First-principles data

| crystal | space group | system | theory | remark | result | experiment |
|---|---|---|---|---|---|---|
| pyrochlore praseodymium stannate | - | - | TASK | 4f levels left out | computed min. direct gap minus Eg (TASK mGGA) 0.00 eV | - |
| chalcopyrite CdGeP2 | I-42d | - | r2SCAN+rVV10 | - | a-axis lattice thermal conductivity at 300 K (r2SCAN, phonon BTE) 14.13 W m⁻¹ K⁻¹; lattice contribution to the thermal conductivity along b at 300 K (Boltzmann transport, r2SCAN meta-GGA) 14.13 W m⁻¹ K⁻¹; lattice thermal conductivity along the c axis at 300 K (BTE, r2SCAN) 13.70 W m⁻¹ K⁻¹; phonon mean-free-path at a normalised accumulated thermal conductivity of 0.5 at 300 K (Peierls–Boltzmann equation, r²SCAN) 316.2 nm; lattice contribution to the thermal conductivity at 300 K (directional average, single isotope per element, r2SCAN + BTE) 14.51 W m⁻¹ K⁻¹; 4-phonon to total scattering rate ratio for heat-carrying modes (phonon BTE, r2SCAN, 300 K) 13.0 % | thermal conductivity = 11 W/(m K) (300 K), thermal conductivity = 0.11 W/(cm K), or 11 W/(m K) (polycrystal, 298.2 K, n-type, stoichiometric) |
| MnAl2Si | P42/mnm | gap: own, wavelength: 365, period: 100, width: 30, height: 150 | Meep, on r2SCAN | - | WGP extinction ratio at 365 nm 51.8 dB; transmittance of the wire-grid polariser at a wavelength of 365 nm 59 % | - |
| Al2SbAs | I-42d | - | HSE | - | computed Eg 1.83 eV | - |
| Nd3N2 | P-3m1 | - | r²SCAN | - | volume per atom 21.5 Å^3/atom | - |
| Mn2Ga5 | P4/mbm | - | r2SCAN+DMFT at 600 K with a fixed double counting, paramagnetic, with an assumed rate for phonons | - | DMFT-calculated dc resistivity in the PM phase at 600 K 159 uOhm cm; paramagnetic DMFT Seebeck coefficient at 600 K -3 μV/K | - |
| YB2C2 | P4/mbm | - | r²SCAN | - | bulk modulus B 185 GPa | bulk modulus = 116 GPa (polycrystal) |
| Y4Ti3SnO14 | R-3m | - | r²SCAN | - | crystal density 5.31 g/cm³; energy relative to competing phases 10 meV atom⁻¹; E_coh 6.79 eV/atom | - |